Calculated properties

With PBEsol, we obtain for ZrHf3N4 (P4/mmm, #123) a volume of 11.5 Å³ per atom. Calculations on AlGaP2 (P-4m2) with LDA yield a volume of 20.1 Å³ per atom. Experiment gives BPO4 (I-4) at ambient pressure a volume of 10.38 Å³/atom (diffraction). Calculations on cristobalite-type BPO4 (I-4) (at 3 GPa) with PBE+D3(BJ) yield a volume of 10.0 Å³ per atom. With Stillinger-Weber (force field), we obtain for Zn2STe (P-4m2) a volume of 24.2 Å³ per atom. In the lab, unstrained BN (F-43m) shows a volume of 5.91 Å³/atom (diffraction). With SevenNet-0+D3(BJ) (machine-learned potential), we obtain for boron nitride (BN) (F-43m, #216) (-4.5% equibiaxial strain in (001)) a volume of 5.5 Å³ per atom. With PBE+D3(BJ), we obtain for 1T-tin(IV) sulfide a volume of 22.5 Å³ per atom. Calculations on Cd2SeTe (P-4m2) with PET-OMAD-S (machine-learned potential) yield a volume of 31.1 Å³ per atom. Calculations on ZnBeS2 (P3m1, #156) with PBE yield a volume of 17.3 Å³ per atom. Calculations on Al2AsSb (P-4m2, #115) (-2% equibiaxial strain in (001)) with PBEsol+SOC yield a volume of 25.5 Å³ per atom. Calculations on AlBNP (P3m1, #156) (at 4 gigapascals) with WC yield a volume of 11.2 Å³ per atom. Experimentally, SiO2 (P41212) has a volume of 14.27 Å³/atom (296 K, diffraction). With LAK, we obtain for low cristobalite (silicon dioxide) a volume of 13.9 Å³ per atom. With SevenNet-0+D3(BJ) (machine-learned potential), we obtain for Sr2NH (R-3m) a volume of 19.1 Å³ per atom. With r²SCAN, we obtain for WVCS (R3m, #160) a volume of 12.3 Å³ per atom. Calculations on NbSiC2 (P3m1, #156) with r²SCAN yield a volume of 12.3 Å³ per atom. In experiments on Cs2AgBiCl6 (Fm-3m) at ambient pressure, the volume is 31.43 Å³/atom (293 K, diffraction). With SevenNet-l3i5 (machine-learned potential), we obtain for Cs2AgBiCl6 double perovskite (Fm-3m) (at 1 GPa) a volume of 31.7 Å³ per atom. Calculations on YSc3N (Pm-3m, #221) with PET-MAD-S 1.6 (machine-learned potential) yield a volume of 19.9 Å³ per atom. Experiment gives unstrained BAs (F-43m) a volume of 13.63 Å³/atom (diffraction). With MACE-MPA-0 (machine-learned potential), we obtain for cubic boron arsenide (+0.8% uniaxial deformation along [001]) a volume of 13.9 Å³ per atom. Experiment gives Si (Fd-3m) at ambient pressure a volume of 20.02 Å³/atom (300 K, diffraction). With revPBE, we obtain for hexagonal diamond silicon (at 8 gigapascals) a volume of 19.2 Å³ per atom. With PBEsol, we obtain for Cd2ZnSeTe2 (I-4m2) a volume of 30.1 Å³ per atom. When unstrained SnAu5 (R32) is measured, the volume is 17.88 Å³/atom (diffraction). With PBEsol, we obtain for zeta′-SnAu5 (+0.8% uniaxial deformation along [0001]) a volume of 17.9 Å³ per atom. In the lab, Bi2Mg2Ba (P-3m1) shows a volume of 33.63 Å³/atom (diffraction). With LDA, we obtain for Bi2Mg2Ba (P-3m1, #164) a volume of 32.4 Å³ per atom. Calculations on HfSiC2 (P3m1, #156) (at 4 gigapascals) with AM05 yield a volume of 12.7 Å³ per atom. Calculations on D022 vanadium trialuminide (I4/mmm, #139) (+2% equibiaxial strain in (001)) with PW91 yield a volume of 15.3 Å³ per atom. Calculations on ZnMg7 (P-6m2, #187) with MACE-MPA-0 (machine-learned potential) yield a volume of 21.6 Å³ per atom.